Computed values

vdW-DF-cx predicts that VWSTe$_{3}$ (space group P3m1, trigonal) (on the lattice of WMoSTe3) has a D(E) averaged from about 0.4 eV below to about 0.4 eV above E$_{F}$ of 0.382 states/eV per atom, a spin polarization near E$_{F}$ of -14.72 % and a maximum spin magnetic moment on a single atom of 0.941 Bohr magnetons. rVV10 predicts that C$_{18}$H$_{10}$F$_{2}$N$_{2}$O$_{4}$ (space group P-1, triclinic) (at 2 GPa) has a D(E) averaged from about 0.4 eV below to about 0.4 eV above E$_{F}$ of 0.082 states/eV per atom. LDA predicts that Mo$_{5}$TaTi$_{2}$ (space group I4/mmm, tetragonal) has a D(E) averaged from about 0.4 eV below to about 0.4 eV above E$_{F}$ of 1.052 states/eV per atom. r²SCAN+SOC predicts that V$_{3}$TaO$_{8}$ (space group R-3, rhombohedral) has a D(E) averaged from about 0.4 eV below to about 0.4 eV above E$_{F}$ of 0.356 states/eV per atom, a maximum spin magnetic moment on a single atom of 1.399 Bohr magnetons and a largest orbital moment magnitude on any atom of 0.027 Bohr magnetons. vdW-DF-cx gives Nb$_{4}$O$_{5}$ (space group P4$_{2}$/nmc, tetragonal) (+2.4% biaxial strain in the (100) plane) a D(E) averaged from about 0.4 eV below to about 0.4 eV above E$_{F}$ of 0.373 states/eV per atom. PBEsol predicts that CuMnV$_{10}$Si$_{4}$ (space group I-42m, tetragonal) (at 5 GPa) has a D(E) averaged from about 0.4 eV below to about 0.4 eV above E$_{F}$ of 0.734 states/eV per atom. rev-vdW-DF2 predicts that PtTi$_{3}$S$_{8}$ (space group P-3m1, trigonal) has a D(E) averaged from about 0.4 eV below to about 0.4 eV above E$_{F}$ of 0.263 states/eV per atom. TM gives VTi$_{3}$C$_{2}$P$_{2}$ (space group P3m1, trigonal) a D(E) averaged from about 0.4 eV below to about 0.4 eV above E$_{F}$ of 0.463 states/eV per atom. HSE06 gives Cr6C5 (space group C2/m) a D(E) averaged from about 0.4 eV below to about 0.4 eV above E$_{F}$ of 0.562 states/eV per atom. r2SCAN predicts that SnNiRe (space group P-43m, cubic) (at 10 GPa) has a D(E) averaged from about 0.4 eV below to about 0.4 eV above E$_{F}$ of 0.789 states/eV per atom, a spin polarization near E$_{F}$ of 12.82 % and a maximum spin magnetic moment on a single atom of 0.670 Bohr magnetons. r2SCAN gives Ni$_{3}$CuAg$_{6}$Ru$_{6}$ (space group Fmm2, orthorhombic) (+4.5% shear strain between [001] and [100]) a D(E) averaged from about 0.4 eV below to about 0.4 eV above E$_{F}$ of 0.973 states/eV per atom, a strain-induced change in total energy of 4.708 meV per atom and a shear component of the stress tensor of 2.325 GPa. TPSS predicts that Ti$_{8}$SiGeC$_{4}$S$_{2}$ (space group Imm2, orthorhombic) has a D(E) averaged from about 0.4 eV below to about 0.4 eV above E$_{F}$ of 0.371 states/eV per atom. LDA predicts that WMnFeGa (space group P4222) (at 10 GPa) has a D(E) averaged from about 0.4 eV below to about 0.4 eV above E$_{F}$ of 0.604 states/eV per atom. r2SCAN gives Cu$_{4}$Ba$_{3}$Sb$_{4}$ (space group C2/m, monoclinic) a D(E) averaged from about 0.4 eV below to about 0.4 eV above E$_{F}$ of 0.213 states/eV per atom. TM predicts that Al$_{3}$AgNiCo (space group I4/mmm, tetragonal) (I4/mmm order with 80% unlike pairs) has a D(E) averaged from about 0.4 eV below to about 0.4 eV above E$_{F}$ of 0.499 states/eV per atom. optB88-vdW predicts that NbZrHf$_{2}$S$_{8}$ (space group P3m1, trigonal) has a D(E) averaged from about 0.4 eV below to about 0.4 eV above E$_{F}$ of 0.237 states/eV per atom. PBEsol predicts that Ni$_{5}$Pd$_{4}$PtFe$_{2}$ (space group Pm, monoclinic) (+2.25% biaxial strain in the (001) plane) has a D(E) averaged from about 0.4 eV below to about 0.4 eV above E$_{F}$ of 1.078 states/eV per atom, a spin polarization near E$_{F}$ of -50.49 %, a maximum spin magnetic moment on a single atom of 3.065 Bohr magnetons, a strain-induced change in total energy of 12.40 meV per atom and a half-trace of the in-plane stress tensor (compression negative) of 6.961 GPa. r²SCAN+D3(BJ) predicts that Mo$_{3}$TiS$_{6}$Te$_{2}$ (space group P3m1, trigonal) (-0.8% biaxial strain in the (0001) plane) has a D(E) averaged from about 0.4 eV below to about 0.4 eV above E$_{F}$ of 0.213 states/eV per atom, a strain-induced change in total energy of 1.957 meV per atom and a half-trace of the in-plane stress tensor (compression negative) of -1.894 GPa. r2SCAN predicts that Sc$_{3}$SbTe$_{2}$ (space group C2/m, monoclinic) (C2/m order) has a D(E) averaged from about 0.4 eV below to about 0.4 eV above E$_{F}$ of 0.625 states/eV per atom and a configurational energy (Immm ordering taken as zero) of -0.959 meV per atom. WC predicts that CuAl2O4 (space group Fd-3m) (+1% uniaxial strain along [001]) has a D(E) averaged from about 0.4 eV below to about 0.4 eV above E$_{F}$ of 0.478 states/eV per atom, a spin polarization near E$_{F}$ of -67.27 % and a maximum spin magnetic moment on a single atom of 0.618 Bohr magnetons. HSE06 predicts that tetragonal bilayer strontium ruthenate has a D(E) averaged from about 0.4 eV below to about 0.4 eV above E$_{F}$ of 0.170 states/eV per atom, a spin polarization near E$_{F}$ of -96.64 % and a maximum spin magnetic moment on a single atom of 1.255 Bohr magnetons. LDA gives ordered Si$_{1.5}$Ge$_{0.5}$C (space group Cm, monoclinic) (-0.75% biaxial strain in the (001) plane) a D(E) averaged from about 0.4 eV below to about 0.4 eV above E$_{F}$ of 0.137 states/eV per atom, a strain-induced change in total energy of 1.329 meV per atom and a half-trace of the in-plane stress tensor (compression negative) of -2.217 GPa. optB88-vdW+U gives Cu$_{2}$Sr$_{2}$O$_{5}$ (space group Pbam, orthorhombic) (+2.4% uniaxial strain along [100]) a D(E) averaged from about 0.4 eV below to about 0.4 eV above E$_{F}$ of 0.467 states/eV per atom. rVV10 predicts that Sn$_{2}$WTaS$_{8}$ (space group P3m1, trigonal) has a D(E) averaged from about 0.4 eV below to about 0.4 eV above E$_{F}$ of 0.277 states/eV per atom. PBEsol predicts that Y$_{3}$P$_{2}$Bi (space group P-3m1, trigonal) (on the lattice of Y3As2Bi) has a D(E) averaged from about 0.4 eV below to about 0.4 eV above E$_{F}$ of 0.279 states/eV per atom. r2SCAN gives Pt$_{8}$La$_{2}$P (space group Amm2, orthorhombic) a D(E) averaged from about 0.4 eV below to about 0.4 eV above E$_{F}$ of 0.429 states/eV per atom. HSE06 gives Ni$_{6}$NbTi$_{5}$ (space group Immm, orthorhombic) a D(E) averaged from about 0.4 eV below to about 0.4 eV above E$_{F}$ of 0.627 states/eV per atom. PBEsol predicts that chromium mononitride (space group I4/mmm, tetragonal) has a D(E) averaged from about 0.4 eV below to about 0.4 eV above E$_{F}$ of 0.797 states/eV per atom, a modulus of rigidity (Hill average) of 143.2 GPa, a VRH Young's modulus of 365.3 GPa, a maximum spin magnetic moment on a single atom of 2.132 Bohr magnetons, a VRH Poisson's ratio of 0.276 and a polycrystalline longitudinal elastic wave velocity v$_{l}$ of 8.439 km s⁻¹. Measurements on CrN (Fm-3m) find a Young's modulus of 400 GPa (298 K) and a Poisson's ratio of 0.22 (film). Measurements on CrN (orthorhombic antiferromagnetic, Pnma) find an ordered moment of 2.36 μB (for Cr, neutron diffraction). r2SCAN predicts that Ni$_{3}$GeSi$_{2}$ (space group Pmm2, orthorhombic) (+4.5% shear strain between [001] and [100]) has a D(E) averaged from about 0.4 eV below to about 0.4 eV above E$_{F}$ of 0.284 states/eV per atom, a strain-induced change in total energy of 8.715 meV per atom and a shear component of the stress tensor of 5.144 GPa. WC predicts that CuPTe3 (space group P42/mnm) has a D(E) averaged from about 0.4 eV below to about 0.4 eV above E$_{F}$ of 0.501 states/eV per atom. optB88-vdW predicts that CuCr2S4 (space group I41/amd) (+2% biaxial strain in the (001) plane) has a D(E) averaged from about 0.4 eV below to about 0.4 eV above E$_{F}$ of 0.423 states/eV per atom, a spin polarization near E$_{F}$ of 79.28 % and a maximum spin magnetic moment on a single atom of 2.762 Bohr magnetons. r2SCAN gives SnSc$_{8}$P$_{6}$ (space group R-3, rhombohedral) (at 1.5 GPa) a D(E) averaged from about 0.4 eV below to about 0.4 eV above E$_{F}$ of 0.558 states/eV per atom, a modulus of rigidity (Hill average) of 37.67 GPa, a VRH Young's modulus of 94.83 GPa, an elastic tensor component C$_{11}$ of 113.6 GPa, an elastic tensor component C$_{12}$ of 46.67 GPa and an elastic tensor component C$_{13}$ of 46.10 GPa.